Computed values

Within rev-vdW-DF2, VReS2Te2 (#187) is found to have an average volume per atom of 21 Å³ per atom.
Within LDA, PtAl4 (C2/m) (at 10 GPa) is found to have a N(E) within ~0.2 eV of E_F of 0.302 states/eV per atom.
Within MACE-MPA-0 (machine-learned potential), MgAl2S4 (Fd-3m) (+1% biaxial strain in the (001) plane) is found to have an E_strain of 1.043 meV atom⁻¹ and a mean in-plane normal stress in the tension-positive convention of 0.858 GPa.
Within r2SCAN+D3(BJ), ordered Si0.25Ge0.75O2 (#71) (under 6 GPa pressure) is found to have a calculated lowest direct band-gap energy E_dir of 3.283 eV.
Tl2Na2PBr (#99) was studied in PBE, where its average volume per atom equals 30 Å³ per atom.
the Ta-W compound TaW5 (#65) was studied in SevenNet-l3i5 (machine-learned potential), where its formation energy per atom equals -0.1 eV/atom.
Within HSE06@PBE, wurtzite GaP (#186) is found to have a calculated energy gap of 2.1 eV. Measurements on GaP (P63mc) find a band gap of 2.19 eV (nanostructure, film, 10 K, photoluminescence excitation).
Within PBEsol, BiGaPSb (Pmm2) (on the lattice of InGaPSb) is found to have a N(E) within ~0.2 eV of E_F of 0.314 states/eV per atom and an average Fermi velocity of 5.735 10⁵ m/s.
Within rigid-ion Morse (force field), ordered Mg0.75Zn0.25O (#25) ((010) biaxial strain, ε = -1.5%) is found to have an E_strain of 4.547 meV atom⁻¹ and a mean in-plane normal stress in the tension-positive convention of -4.522 GPa.
ordered W0.5Mo0.5C (#25) was studied in PBEsol, where its average volume per atom equals 10 Å³ per atom.
Within PBE, BiAlPAs (Cc) (remark: doubtful: the gap is so narrow that the bands may be crossed or inverted) is found to have a calculated lowest direct band-gap energy E_dir of 0.761 eV.
Within PBE, ordered BaZr0.5Ti0.5O3 (#123) (+2.25% shear deformation between [001] and [100]) is found to have a calculated energy gap of 2.2 eV. When unstrained BaZr0.5Ti0.5O3 (alloy, Pm-3m) is measured, the band gap is 3.3 eV (diffuse reflectance).
Within r2SCAN, ordered Hg0.5Zn0.5S (#186) (+2.4% strain applied along the [11-20] axis) is found to have an average volume per atom of 23 Å³ per atom.
Within GFN1-xTB (tight binding), Bi4Te2Se (#166) is found to have a G_Hill of 29.44 GPa, a Hill Young's modulus E_H of 78.19 GPa, an elastic constant C11 of 119.7 GPa, an elastic constant C12 of 40.78 GPa, an elastic constant C13 of 68.57 GPa and an elastic constant C33 of 87.43 GPa.
scandium nickel tin sulfide (Sc2Ni2SnS) (#160) ((0001) biaxial strain, ε = +2%) was studied in PET-OMat-S (machine-learned potential), where its average volume per atom equals 18 Å³ per atom.
Within PBE, SnPbSi2O8 (#47) is found to have an average volume per atom of 11 Å³ per atom.
Within PBE, the Ni-Fe compound NiFe2 (#225) is found to have a formation energy per atom of 0.5 eV/atom.
cubic KCdF3 (Pm-3m) (at 12 GPa) was studied in r2SCAN, where its calculated energy gap equals 3.8 eV.
Within LDA, Ge2Sc2SeTe4 (#8) is found to have an average volume per atom of 26 Å³ per atom.
the Ag-Cu-Sn compound Ag3Cu3Sn2 (#160) was studied in revTPSS, where its calculated energy gap equals 0.0 eV.
Within LDA, BAlAsSb (#25) is found to have a lowest zone-center optical phonon frequency (negative if imaginary) of 84.20 cm^-1.
Within PBE, ordered GeS0.5Se0.25Te0.25 (#6) is found to have a directionally averaged hole effective mass (harmonic mean) of 0.686 m0.
hafnium carbide (HfC) (#186) (biaxially strained by -1.5% in the (0001) plane, cell otherwise fixed) was studied in PBE (remark: doubtful), where its mean high-frequency relative permittivity equals 14.47.
Within HSE06@PBE, ordered Ga0.25Al0.75Sb (#8) is found to have a calculated energy gap of 1.3 eV.